Q: What does r2SCAN+U give for CrF2 (space group Pbca)?
A: The atomic volume is 12 A^3/atom.
Experiment gives CrF2 (P21/c) a volume of 12.96 Å³/atom (diffraction).

Task: estimate the DFT (LDA) result for FeSe2 (space group Pa-3).
Answer: atomic volume 15 A^3/atom
When FeSe2 (Pnnm) is measured, the volume is 16.51 Å³/atom (148 K, diffraction).

Q: What does DFT-r2SCAN give for BiInSe2 (space group C2)?
A: The atomic volume is 33 A^3/atom.

Q: What does r2SCAN+rVV10 give for Sc2PoS2 (space group Immm)?
A: The atomic volume is 26 A^3/atom.